We ran HSE03 on rhombohedral barium metatitanate (under an applied pressure of 3 GPa) and found that its theoretical band gap is 3.64 eV. In experiments on BaTiO3 (perovskite), the band gap is 3.2 eV (approximate, undoped).
We ran r2SCAN+rVV10 on an ultrathin sheet of Al2SeS and found that its theoretical band gap is 2.33 eV.
We ran GGA-PBEsol on Sc3InGa2N6 (P3m1) (-2.4% biaxial strain in the (0001) plane) and found that its theoretical band gap is 0.84 eV.
We ran r²SCAN on Sr2HfMnO6 (P4/mmm) (remark: not the ground state) and found that its theoretical band gap is 0.00 eV.
When columbium (Nb) (under an applied pressure of 3 GPa) is calculated with PW91, the theoretical band gap is 0.00 eV. Measurements on Nb (Im-3m) at ambient pressure find a band gap of 0 eV (a metal, no gap).
When Nb3W4Mo (#35) (biaxial ε∥ = +2%, (001) plane) is calculated with LAK, the theoretical band gap is 0.00 eV.
When CdSc2PbO6 (#187) is calculated with HSEsol, the theoretical band gap is 0.00 eV.
When CsPbBr2I (P4/mmm) (-0.8% biaxial strain in the (100) plane) is calculated with GW (G₀W₀@PBE), the theoretical band gap is 2.01 eV.
We ran PBE0@PBE on In7GaTe4Se4 (#6) ([100] axis strained uniaxially by +1%) (remark: doubtful: a single step from semilocal orbitals may not be sound here) and found that its theoretical band gap is 1.12 eV.
When Al2PSb (#115) (ε = +2.4% along [100], all other strain components zero) is calculated with PW91, the theoretical band gap is 0.53 eV.
When SnSSe (#8) (biaxial ε∥ = -0.8%, (001) plane) is calculated with HSE06@PBE, the theoretical band gap is 1.41 eV. Experiment gives SnSSe (alloy, P-3m1) a band gap of 1.59 eV (nanostructure, diffuse reflectance).
When t-elemental selenium ([0001] axis strained uniaxially by -1%) is calculated with HSE06@PBE, the theoretical band gap is 1.10 eV. Measurements on unstrained Se (P3121) find a band gap of 1.8 eV (0 K).
When GeSnSSe (#160) (under biaxial strain of +2% in the (0001) plane, other dimensions fixed) is calculated with r²SCAN, the theoretical band gap is 0.22 eV.
When Ru3Ni5Ge2Si2 (#156) (biaxial ε∥ = +1.6%, (0001) plane) is calculated with GGA-PBE, the theoretical band gap is 0.00 eV.
When SnGeS3Se (#46) is calculated with r²SCAN, the theoretical band gap is 0.38 eV.
We ran HSE on BiTaC2 (#160) and found that its theoretical band gap is 1.27 eV.